Simulation summary

Task: estimate the PBE result for a (11-20)-oriented surface of Ga3P2Sb (P3m1) (7.9 Å thick).
Answer: E_vac − E_VBM 4.94 eV

Q: What does LDA give for a (11-20)-oriented surface of Si3Ge2Sn (P3m1) (4.0 Å thick hydrogen-passivated film)?
A: The E_vac − E_VBM is 4.93 eV.

Task: estimate the PBE result for a (11-20)-oriented surface of SnCdPAs (R3m) (8.5 Å thick).
Answer: E_vac − E_VBM 4.89 eV

Q: What does PBE give for a (110) thin film of InP (~8 Å thick, outermost P replaced by Bi)?
A: The E_vac − E_VBM is 3.51 eV.

Task: estimate the PBEsol result for a sheet of MoPBr (remark: doubtful).
Answer: E_vac − E_VBM 3.52 eV

Q: What does revPBE give for the (010) surface of Ta2O5 (Pmmn) (13.1 Å film)?
A: The E_vac − E_VBM is 5.48 eV.

Task: estimate the HSE06@PBE result for the (10-10) surface of Li3N (P6/mmm) (12.5 Å film).
Answer: E_vac − E_VBM 3.61 eV

Task: estimate the PBE result for a (100)-oriented surface of ordered Sc0.75Ga0.25N (I4/mmm) (4.5 Å thick).
Answer: E_vac − E_VBM 3.77 eV

Task: estimate the PBE result for a (010)-oriented surface of FeB-type LaSi (Pnma) (4.0 Å thick).
Answer: E_vac − E_VBM 2.49 eV

Q: What does PBEsol give for the (0001) surface of Sc2O3 (R-3c) (4.8 Å film)?
A: The E_vac − E_VBM is 3.78 eV.

Q: What does PBE give for a (110) thin film of TiO2 (with a thickness of about 8 Å)?
A: The E_vac − E_VBM is 6.93 eV.

Task: estimate the r2SCAN result for a 2D sheet of SiGe5P6 (remark: doubtful: the result may have an error that comes from the set-up or the analysis).
Answer: E_vac − E_VBM 5.95 eV

Q: What does rev-vdW-DF2 give for a 2D sheet of ordered In0.5Ga0.5S0.5Se0.5 (P6_3mc) (2 monolayers) (remark: doubtful)?
A: The E_vac − E_VBM is 5.49 eV.

Task: estimate the MS2 result for a 2D sheet of ordered AsSbBr1.5Cl1.5I3 (remark: doubtful).
Answer: E_vac − E_VBM 6.95 eV

Task: estimate the HSE03 result for the (100) surface of HfTiO4 (I-4m2) (7.8 Å film).
Answer: E_vac − E_VBM 7.76 eV

Q: What does PBEsol give for a (100)-oriented surface of Li2KPS4 (I-42m) (9.8 Å thick)?
A: The E_vac − E_VBM is 5.63 eV.

Q: What does PBE0@PBE give for a (001)-oriented surface of cubic Na3SbSe4 (18.5 Å thick)?
A: The E_vac − E_VBM is 6.63 eV.

Q: What does LDA give for a 2D sheet of CrOCl?
A: The E_vac − E_VBM is 5.46 eV.

Task: estimate the HSE06@PBE result for a neutral V_Hf center (next to 4 S and 2 Se) in a sheet of HfSSe (27-atom supercell) (remark: doubtful).
Answer: E_vac − E_VBM 6.68 eV

Task: estimate the r2SCAN result for a (010)-oriented surface of monoclinic ZrLi2O3 (13.6 Å thick).
Answer: E_vac − E_VBM 5.61 eV

Task: estimate the LDA result for a 2D sheet of BN (P-6m2) (1 monolayer).
Answer: E_vac − E_VBM 6.13 eV

Q: What does LDA give for a sheet of Tl2O (R-3m) (1 layer)?
A: The E_vac − E_VBM is 5.12 eV.

Task: estimate the HSE06@PBE result for a sheet of SnSO4 (Pnma) (1 layer).
Answer: E_vac − E_VBM 8.98 eV

Task: estimate the HSE06@PBE result for a (010)-oriented surface of RbO (Immm) (11.9 Å thick).
Answer: E_vac − E_VBM 3.91 eV

Q: What does PBEsol give for a (100)-oriented surface of ordered Ba0.5Ca0.5ZrO3 (Imm2) (8.8 Å thick)?
A: The E_vac − E_VBM is 5.94 eV.

Q: What does PBE0@PBE give for the (111) surface of diamond cubic Si (Fd-3m) (15.7 Å film, hydrogen-capped)?
A: The E_vac − E_VBM is 5.40 eV.

Task: estimate the HSE06@PBE result for a (11-20)-oriented surface of ZnBeO2 (P3m1) (7.4 Å thick).
Answer: E_vac − E_VBM 7.48 eV

Task: estimate the HSE03 result for a (11-20)-oriented surface of ordered Mg0.25Zn0.75O (P3m1) (8.1 Å thick).
Answer: E_vac − E_VBM 6.82 eV

Q: What does PBE give for the (001) surface of SrCaSi (Pnma) (4.5 Å film)?
A: The E_vac − E_VBM is 0.98 eV.

Task: estimate the r2SCAN result for a (111) film of Ag2O (about 11 Å thick).
Answer: E_vac − E_VBM 5.08 eV

When Sb2Se3 (orthorhombic, Pbnm setting, Pnma) is measured, the ionisation energy is 5.13 eV ((100) face, XPS valence band edge and secondary electron cut-off).
Task: estimate the PBE+D3(BJ) result for a 2D sheet of Sb2Se3 (Pnma) (2 monolayers).
Answer: E_vac − E_VBM 4.96 eV

Q: What does HSE06@PBE give for a (11-20)-oriented surface of YNaO2 (R-3m) (3.4 Å thick)?
A: The E_vac − E_VBM is 5.57 eV.